{"formula": "Al₂CuNi", "sg": "#8", "xc": "SevenNet-0 (machine-learned potential)", "remark": "without LO-TO splitting", "top zone-centre optical mode [cm-1]": 321}
{"formula": "perovskite MgKF₃", "xc": "PBEsol", "remark": "without LO-TO splitting", "top zone-centre optical mode [cm-1]": 467, "observed": "highest zone-centre phonon = 457 cm⁻¹ (at room temperature, by far-infrared reflectivity, on a single crystal)"}
{"formula": "B2 AlCo", "sg": "#221", "case": "with the lattice vectors of CoFe", "xc": "MACE-MPA-0 (machine-learned potential)", "remark": "without LO-TO splitting", "top zone-centre optical mode [cm-1]": 283}
{"formula": "ZrGeSiO₆", "sg": "#3", "xc": "SevenNet-0 (machine-learned potential)", "remark": "without LO-TO splitting", "top zone-centre optical mode [cm-1]": 1053}